DFT results

cubic CsMnF3 in Pm-3m
functional: PBE
remark: not the ground state
maximum atom-resolved spin moment: 4.950 μ_B
expt.: ordered moment = 4.77 μB (for Mn, 10 K, neutron powder diffraction)

Zn2Hg3Se2Te3 in R3m, -2.4% uniaxial deformation along [11-20]
functional: Stillinger-Weber (force field)
strain-induced change in total energy: 2.216 meV per atom
stress along the uniaxial loading direction (positive for tension): -0.963 GPa

SnMgO3 in P4mm
functional: PBEsol
remark: doubtful
mh* (harmonic average over directions): 2.219 mₑ

Tl3B2Ta2NbO12 in Amm2
functional: LDA
calculated E_gap: 1.95 eV

ordered VS0.5Se1.5 in P-3m1
functional: PBE+D3(BJ)
mean density of states in a window of roughly ±0.4 eV centred on EF: 0.478 states/eV per atom
spin polarisation in the vicinity of the Fermi level: -15.09 %
arithmetic mean of the Voigt and Reuss shear moduli: 27.61 GPa
polycrystalline Young's modulus (Hill): 69.67 GPa
c11: 150.7 GPa
c12: 42.37 GPa

SnPbF4 in C2221, C2221 polymorph 1 as the starting model
functional: rev-vdW-DF2
V/N: 17.7 A^3/atom

CuW in P4/nmm
functional: PBEsol
ρ0λ within the basal plane: 10.45 10⁻¹⁶ Ω m²
(ρλ)_c: 16.66 10⁻¹⁶ Ω m²

Al2NP in P-3m1
functional: PET-OMat-S (machine-learned potential)
V/N: 11.9 A^3/atom

La3ScAl2O9 in P4/mmm
functional: PBE
enthalpy of formation: -3.30 eV per atom

CdPSe3, 2D sheet, both in-plane lattice constants changed by +4%
functional: PET-MAD-S 1.6+D3(BJ) (machine-learned potential)
strain-induced change in total energy: 23.50 meV per atom
mean normal membrane stress (tension positive): 2.374 N/m

AlPO4 in I-4, -2% equibiaxial strain in (001)
functional: r2SCAN
strain perpendicular to the (001) plane: 0.924 %

Cd2I3Cl in R-3m, +0.8% biaxial strain in the (0001) plane
functional: HSE06@PBE
calculated lowest direct band-gap energy E_dir: 2.724 eV

ScLuYLaO6 in R3
functional: LDA (VWN)
electron effective mass: 0.57 mₑ

TiGa3N4 in Pm-3m
functional: PBE
enthalpy of formation: -0.30 eV per atom

Ti2CN in R-3m
functional: PBE
ρ0λ within the basal plane: 8.369 10⁻¹⁶ Ω m²
(ρλ)_c: 8.959 10⁻¹⁶ Ω m²

Sn6As3I2Cl in C2/m, at a pressure of 1.5 GPa
functional: r2SCAN
mean density of states in a window of roughly ±0.4 eV centred on EF: 0.115 states/eV per atom

CuK5Sb2 in R-3m
functional: PBEsol
remark: doubtful
static dielectric constant κ: 14.7

Zn2MgO3 in P-3m1
functional: HSE06@PBE
calculated lowest direct band-gap energy E_dir: 3.751 eV
expt.: Zn2MgO3 (alloy, P63mc): band gap = 3.99 eV (film, optical transmission)

wurtzite AlP
functional: PBEsol
lowest optical phonon frequency at Γ (imaginary shown as negative): 99.08 1/cm
average ε∞: 8.417
expt.: AlP (F-43m): electronic permittivity = 7.5 (300 K)

BiInSe in P3m1
functional: PBE+D3(BJ)
lattice parameter a: 4.095 Å
cell parameter along the c axis: 22.78 Å
mass density: 8.085 g/cc
average nearest-neighbor distance ⟨dNN⟩: 2.983 Å
smallest first-neighbour distance of indium: 2.852 Å
longest In–neighbour distance in the first coordination sphere: 3.155 Å

MgZnSn4O10 in Amm2
functional: SevenNet-0 (machine-learned potential)
enthalpy of formation: -1.75 eV per atom

Mg3As2 in P-3m1, on the lattice of Mg3Sb2
functional: SevenNet-0 (machine-learned potential)
c11: 32.97 GPa
c12: 17.25 GPa
c13: 4.81 GPa
c33: 36.02 GPa
c44: -0.37 GPa

ordered Ge0.5Si0.5O2 in C2
functional: PBEsol
remark: doubtful
mh* (harmonic average over directions): 4.593 mₑ

WNbZr2C4 in C2/m, -2.4% uniaxial deformation along [100]
functional: PBE
mean density of states in a window of roughly ±0.2 eV centred on EF: 0.352 states/eV per atom

ZrSi2N4 in P21/m, at the lattice parameters of GeSi2N4
functional: HSE06@PBE
calculated E_gap: 3.29 eV

Sn2CuAu in P-3m1
functional: PET-OMAD-S (machine-learned potential)
V/N: 20.3 A^3/atom

Cs2Fe3ZrF12 in R-3m
functional: PET-OMat-S (machine-learned potential)
V/N: 18.5 A^3/atom

Sb2Sr2CaZn2O8 in I4/mmm
functional: r2SCAN+rVV10
V/N: 14.2 A^3/atom

CuLi2TeS3I in Cm, -1% equibiaxial strain in (010)
functional: PET-OMat-S (machine-learned potential)
V/N: 23.7 A^3/atom

AgRbI2 in P-3m1, at a pressure of 1 GPa
functional: PBEsol
lattice parameter a: 4.455 Å
cell parameter along the c axis: 7.932 Å
mass density: 5.446 g/cc
average nearest-neighbor distance ⟨dNN⟩: 3.138 Å
smallest first-neighbour distance of rubidium: 3.518 Å
longest Rb–neighbour distance in the first coordination sphere: 3.966 Å

AlGa2ScO6 in P-6m2
functional: r2SCAN+rVV10
lowest optical phonon frequency at Γ (imaginary shown as negative): 59.43 1/cm

PtSrAs in P63/mmc, -1.2% uniaxial deformation along [1-100]
functional: PET-OMat-S (machine-learned potential)
lowest optical phonon frequency at Γ (imaginary shown as negative): 47.01 1/cm